{"formula": "B2 PtAl", "xc": "HSE06", "atomic volume [Å³ per atom]": 14}
{"formula": "CeFeGe₃", "sg": "I4mm, No. 107", "case": "under an applied pressure of 2.5 GPa", "xc": "PBEsol", "atomic volume [Å³ per atom]": 17}
{"formula": "SiH", "sg": "R3̄m, No. 166", "xc": "HSE06+D3", "atomic volume [Å³ per atom]": 17, "experiment": "SiH (P-3m1): volume = 17.15 Å³/atom (diffraction)"}
{"formula": "InScAl6N8", "sg": "P3m1", "xc": "vdW-DF3-opt2", "atomic volume [Å³ per atom]": 12}
{"formula": "ZrMoSe3Te", "sg": "P3m1", "xc": "rVV10", "atomic volume [Å³ per atom]": 25}
{"formula": "SrHfO₃ (strontium hafnate)", "sg": "Cmcm, No. 63", "case": "under biaxial strain of -1.5% in the (010) plane", "xc": "optPBE-vdW", "atomic volume [Å³ per atom]": 14}
{"formula": "hexagonal InFeO₃", "sg": "P6₃/mmc, No. 194", "case": "under an applied pressure of 3 GPa", "xc": "HSE06", "remark": "not the ground state", "atomic volume [Å³ per atom]": 12, "experiment": "InFeO3 (P63/mmc) at ambient pressure: volume = 11.67 Å³/atom (296 K, diffraction)"}
{"formula": "Zn₅S₃Se₂", "sg": "R3̄m, No. 166", "xc": "PET-MAD-S 1.6 (machine-learned potential)", "atomic volume [Å³ per atom]": 17}
{"formula": "PdF4", "sg": "Fdd2", "case": "+0.8% biaxial strain in the (001) plane", "xc": "MACE-MPA-0+D3(BJ) (machine-learned potential)", "atomic volume [Å³ per atom]": 14, "experiment": "unstrained PdF4 (Fdd2): volume = 12.57 Å³/atom (diffraction)"}
{"formula": "V₈Ir", "sg": "I4/mmm, No. 139", "xc": "PBEsol", "atomic volume [Å³ per atom]": 13}
{"formula": "MgPtNiAl", "sg": "F-43m", "xc": "PBEsol", "atomic volume [Å³ per atom]": 14}
{"formula": "Sr₃Zn₃BiAs₂H₃", "sg": "R3, No. 146", "case": "under an applied pressure of 5 GPa", "xc": "PET-OMat-S (machine-learned potential)", "atomic volume [Å³ per atom]": 18}